Task: estimate the PBE result for karrooite (magnesium dititanate) (+2% biaxial strain in the (001) plane).
Answer: V/N 12.0 Å³/atom
Experimentally, unstrained MgTi2O5 (Cmcm) has a volume of 11.37 Å³/atom (diffraction).

Task: estimate the PBE result for TaAlN2 [P-3m1, no. 164].
Answer: V/N 9.8 Å³/atom

Task: estimate the r²SCAN+D3(BJ) result for WSeTe [P-6m2, no. 187] (-0.75% biaxial strain in the (0001) plane).
Answer: V/N 22.6 Å³/atom

Task: estimate the PBEsol result for Ba3SrCo4O12 [Pm] (no spin) (remark: doubtful).
Answer: density of states within about 0.4 eV of the Fermi energy 0.688 states/eV per atom

Task: estimate the PBE result for Hf2MoCN2 [P-3m1, no. 164].
Answer: ΔEf -0.99 eV per atom

Task: estimate the PBEsol result for Cs2NaAlCl6 [Fm-3m, no. 225] (-3% biaxial strain in the (001) plane, other dimensions held).
Answer: theoretical electronic band gap 4.18 eV

Task: estimate the rev-vdW-DF2 result for HfReS2Se2 [P-6m2] (+1.2% biaxial strain in the (0001) plane).
Answer: V/N 21.6 Å³/atom

Q: What does rVV10 give for tungsten ditelluride (WTe2) [R3m, no. 160]?
A: The theoretical density is 9.081 g cm⁻³, the average distance from each atom to its closest neighbor is 2.768 Å, the cell length a is 3.602 Å, the unit-cell parameter c is 21.44 Å and the mean bond length between the Te site and its 3 nearest neighbours is 2.769 Å.
In the lab, WTe2 (Pmn21) shows a density of 9.43 g/cm³.

Q: What does PBEsol give for γ-dicalcium silicate [Pnma, no. 62]?
A: The cell length a is 11.20 Å, the b-axis lattice constant is 6.727 Å, the unit-cell parameter c is 5.071 Å, the theoretical density is 2.995 g cm⁻³, the average distance from each atom to its closest neighbor is 1.833 Å and the shortest distance between calcium and a neighbouring atom is 2.281 Å.
Experiment gives it a = 5.076, b = 11.214, c = 6.758 Å (gamma (olivine type), ceramic, powder XRD, on the paper's own axes) and a density of 2.97 g/cm³ (γ (shannonite)).

Q: What does PBEsol give for Nb6AlSb [Pm-3, no. 200]?
A: The V/N is 17.5 Å³/atom.

Task: estimate the PBEsol result for a sheet of VWSe4 (+1% biaxial strain in its plane).
Answer: density of states within about 0.2 eV of the Fermi energy 0.600 states/eV per atom, ΔE vs. the undeformed cell 2.522 meV/atom and mean in-plane stress (σxx + σyy)/2 (negative in compression) 1.159 N/m

Q: What does r²SCAN give for InGaSb2 [P3m1]?
A: The V/N is 32.1 Å³/atom.